First-principles data

Ca10O(PO4)6 (P-6) by r²SCAN → ρ<sub>calc</sub> 3.09 g cm⁻³, E<sub>hull</sub> (compound itself excluded from the hull) 3 meV per atom, E<sub>coh</sub> per atom 5.88 eV per atom
Li8Zr4AsN7 (P3m1) by r²SCAN → ρ<sub>calc</sub> 4.35 g cm⁻³, E<sub>coh</sub> per atom 4.75 eV per atom
Ba<sub>3</sub>Cu<sub>2</sub>ScInO<sub>5</sub>Te<sub>2</sub> (I4mm) by HSE06 → net spin moment 0.00 μ_B/atom
Mg<sub>2</sub>In<sub>2</sub>Sn<sub>2</sub>O<sub>9</sub> (P-3c1) by r²SCAN → computed VBM–CBM gap 2.26 eV
Fe<sub>2</sub>Co<sub>3</sub>Al (P-3m1) by r²SCAN → E<sub>hull</sub> (compound itself excluded from the hull) -1 meV per atom, total DOS at the Fermi energy 0.15 per eV per atom
Ba<sub>4</sub>CaSi<sub>2</sub>Sb (I4/mcm) by r²SCAN (remark: the magnetic order is undecided) → net spin moment 0.11 μ_B/atom
Mg<sub>9</sub>Sb<sub>2</sub>Te<sub>6</sub> (P-3m1) by r²SCAN+rVV10 → K<sub>0</sub> 50 GPa
Hf<sub>12</sub>Re<sub>5</sub>Os<sub>4</sub>Ag<sub>5</sub> (P4/mmm) by r²SCAN → K<sub>0</sub> 179 GPa
SnSe (Imm2) by r²SCAN+rVV10 → E<sub>f</sub> -0.44 eV per atom; vs measured: SnSe (Pnma): formation enthalpy = -21.7 kcal/mol, or -0.471 eV/atom (298 K, hot-zone calorimetry)
Ag<sub>2</sub>HgGeSe<sub>4</sub> (I-4) by r²SCAN+rVV10 → V/N 26.2 A^3/atom
ZnH(OH) (Pnma), (100)-oriented surface by r²SCAN → ionization energy 7.11 eV
BaSr<sub>4</sub>Si<sub>2</sub>Se<sub>4</sub> (P2<sub>1</sub>/m) by HSE06 → computed smallest direct band-gap energy E<sub>g</sub>,dir 1.66 eV, computed band gap with SOC 1.57 eV
FeBe<sub>2</sub> (P3m1) by r²SCAN (remark: the magnetic order is undecided) → net spin moment 0.00 μ_B/atom; vs measured: FeBe2 (P63/mmc): net moment = 0.647 μB/atom (at 5 K, by magnetisation measurements)
Zn<sub>4</sub>SeS<sub>3</sub> (P-43m) by r²SCAN+rVV10 → E<sub>f</sub> -0.93 eV per atom
Th<sub>3</sub>Rh<sub>3</sub>Sb<sub>4</sub> (I-43d) by r²SCAN → shear elastic modulus 32 GPa, E-modulus 87 GPa
Ba3PtZrSe3S3 (Cc) by HSE06 → computed VBM–CBM gap 2.30 eV
Co<sub>4</sub>Ni<sub>3</sub>Sn<sub>7</sub> (P6/mmm) by r²SCAN → net spin moment 0.00 μ_B/atom
Li<sub>3</sub>OF (Pm-3m) by EOM-CCSD → F-centre mean absorption energy ⟨E<sub>abs</sub>⟩ (EOM-CCSD) 5.70 eV, EOM-CCSD energy of the lowest component of the F-centre absorption band 5.70 eV, energy splitting ΔE of the F center's optical absorption band in EOM-CCSD 0.00 eV
τ-Ti<sub>3</sub>Co<sub>20</sub>B<sub>6</sub> by r²SCAN (remark: the magnetic order is undecided) → largest atom-resolved magnetic moment 1.53 μ_B, magnetic polarization J 0.96 T, magnitude of the spin polarisation of the Fermi-level density of states 24 %; vs measured: Ti3Co20B6 (phase not stated): saturation moment per atom = 0.469 μB (4.2 K, at 1.8 T)
BeBCN3 (P63/m) by r²SCAN → electron band mass 0.39 m0
ordered In0.5Ga0.5AlO3 (#15) by a learned potential, harmonic, on a structure that the potential relaxed and DFT didn't → frequency of the softest zone-centre optic mode with a machine-learning interatomic potential (negative when imaginary) 54 cm⁻¹, highest Γ-point phonon frequency without LO-TO splitting (machine-learning potential) 907 cm⁻¹, phonon ω<sub>min</sub> over cell-doubling q (ML potential, < 0 if imaginary) 61 cm⁻¹, largest imaginary phonon frequency from a machine-learning potential (given as negative, 0 if none) 0 cm⁻¹, highest phonon frequency from a machine-learned interatomic potential 944 cm⁻¹, average vibrational frequency calculated with a machine-learned force field 435 cm⁻¹
CsSiTe2 (C2/m) by r²SCAN → net spin moment 0.00 μ_B/atom
BaLaAlO<sub>4</sub> (P2<sub>1</sub>2<sub>1</sub>2<sub>1</sub>), (001)-oriented surface by r²SCAN → specific surface energy 1.09 J m-2
Ba<sub>9</sub>V<sub>4</sub>Sb<sub>2</sub>O<sub>24</sub> (P-3m1), neutral point defect Vac<sub>O</sub> by r²SCAN → change in net spin moment caused by a single vacancy 0.00 μ_B